1. orthorhombic Mg3ZnS3O in Amm2: mBJ electron effective mass 0.38 electron masses
2. trigonal Sc2Ge2S5 in P-3m1: DFT (LDA) volume 19.4 Å³ per atom
3. TaCrMoC3 in P3m1, V substituting for Ta, under +1% of biaxial strain in the (0001) plane, 25% V: RPBE density of states within about 0.4 eV of the Fermi level 0.487 states/eV per atom, spin polarisation near the Fermi level 10.11 %, net spin moment of the cell 6.441 μB, largest spin moment on one atom 1.859 μB
4. cubic Si7C in P-43m, neutral H interstitial (H_i), 32-atom supercell, Si-rich conditions: SCAN (remark: doubtful: it includes the strain energy of another functional's geometry) formation energy 0.41 eV
5. orthorhombic ordered Hf0.5Ti0.5Si2 (010) surface in Amm2, 5.4 Å slab: DFT (PBE) mean distance to the nearest neighbour 2.517 Å, distance between the film's outermost nuclei 3.867 Å, shortest distance between two atoms 2.365 Å
6. FeB-type titanium monosilicide (100) surface, 9.7 Å slab: DFT (r2SCAN) density of states within about 0.2 eV of the Fermi level 0.502 states/eV per atom
7. MnP-type iridium monosilicide: DFT (PBE) lattice constant a 5.572 Å, lattice constant b 3.286 Å, lattice constant c 6.300 Å, density 12.68 g/cm³, mean distance to the nearest neighbour 2.425 Å, shortest distance between two atoms 2.425 Å; vs expt.: a = 5.546 Å (powder, on the paper's own axes), density = 13.1 g/cm³
8. cubic ordered LiBr0.75Cl0.25 in Pm-3m: DFT (r2SCAN) hole mass (harmonic mean over directions) 0.977 m_e, shear modulus (Hill average) 20.07 GPa, Young's modulus (Hill average) 49.20 GPa, energy of mixing from LiCl and LiBr in the Fm-3m structure 10.94 meV/atom, Poisson's ratio (Hill average) 0.226, longitudinal speed of sound in a polycrystal 4.222 km/s